FeI3O9 (space group #173) by PBE+U => unit-cell edge length a 9.330 angstrom, c-axis lattice parameter 5.438 angstrom
Hf5ZrN6 (space group P2/m), -1% biaxial strain in the (001) plane by r²SCAN => unit-cell edge length a 5.488 angstrom, b lattice parameter 3.164 angstrom, c-axis lattice parameter 7.909 angstrom, ρ_calc 12.91 g/cm3, mean distance to the closest neighbouring atom 2.235 angstrom, d_min(Zr–first shell) 2.297 angstrom
InLiO (space group #123), (001) in-plane biaxial strain of +0.5% by PBEsol => unit-cell edge length a 2.996 angstrom, c-axis lattice parameter 4.455 angstrom, ρ_calc 5.721 g/cm3, mean distance to the closest neighbouring atom 2.155 angstrom, d_min(Li–first shell) 2.118 angstrom, distance from Li to its farthest first-shell neighbor 2.118 angstrom
SrFe9Si5 (space group P63/mmc) by PBE => unit-cell edge length a 6.814 angstrom, c-axis lattice parameter 10.36 angstrom
In5S5Cl (space group P21/m), +2.25% biaxial strain in the (001) plane by PBE => unit-cell edge length a 9.280 angstrom, b lattice parameter 4.074 angstrom, c-axis lattice parameter 14.96 angstrom, ρ_calc 4.530 g/cm3, mean distance to the closest neighbouring atom 2.656 angstrom, d_min(S–first shell) 2.535 angstrom; vs measured: In5S5Cl (P21/m): a = 8.927, b = 3.906, c = 14.951 Å (X-ray diffraction, on the paper's own axes)
Se (space group #51), (001) in-plane biaxial strain of +1.5% by r2SCAN+D3(BJ) => unit-cell edge length a 8.407 angstrom, b lattice parameter 2.741 angstrom, c-axis lattice parameter 4.169 angstrom, ρ_calc 5.460 g/cm3, mean distance to the closest neighbouring atom 2.621 angstrom, d_min(Se–first shell) 2.621 angstrom; vs measured: unstrained Se (grey, P3121): density = 4810 kg/m³
AlB3N4 (space group #44), P = 1.5 GPa by PBE+D3(BJ) => unit-cell edge length a 2.634 angstrom, b lattice parameter 12.24 angstrom, c-axis lattice parameter 4.701 angstrom, ρ_calc 2.530 g/cm3, mean distance to the closest neighbouring atom 1.497 angstrom, d_min(Al–first shell) 1.658 angstrom
PdSi (space group F-43m), at 12 GPa by PBEsol => unit-cell edge length a 5.219 angstrom, ρ_calc 6.283 g/cm3, mean distance to the closest neighbouring atom 2.260 angstrom, ⟨d_NN⟩ (Pd site, 4-fold coordination) 2.260 angstrom; vs measured: PdSi (MnP type, Pnma) at ambient pressure: density = 7.693 g/cm³ (X-ray density)
CdI2-type ZrTe2 by rVV10 => unit-cell edge length a 4.017 angstrom, c-axis lattice parameter 6.726 angstrom, ρ_calc 6.121 g/cm3, mean distance to the closest neighbouring atom 2.937 angstrom, min. NN distance for Zr 2.937 angstrom; vs measured: a = 3.95 Å (CdI2 type), density = 6.38 g/cm³
HfZr2TiO8 (space group #38) by PBEsol => unit-cell edge length a 3.532 angstrom, b lattice parameter 7.051 angstrom, c-axis lattice parameter 10.34 angstrom, ρ_calc 6.924 g/cm3, mean distance to the closest neighbouring atom 2.003 angstrom
CsRbSnClI5 (space group #44) by r²SCAN => unit-cell edge length a 8.261 angstrom, b lattice parameter 8.316 angstrom, c-axis lattice parameter 11.41 angstrom, ρ_calc 4.265 g/cm3, mean distance to the closest neighbouring atom 3.051 angstrom
Cd3ZnS4 (space group #8), uniaxial strain ∥ [100]: +2.4% by r²SCAN => unit-cell edge length a 15.42 angstrom, b lattice parameter 4.033 angstrom, c-axis lattice parameter 7.070 angstrom, ρ_calc 4.583 g/cm3, mean distance to the closest neighbouring atom 2.448 angstrom, d_min(Cd–first shell) 2.512 angstrom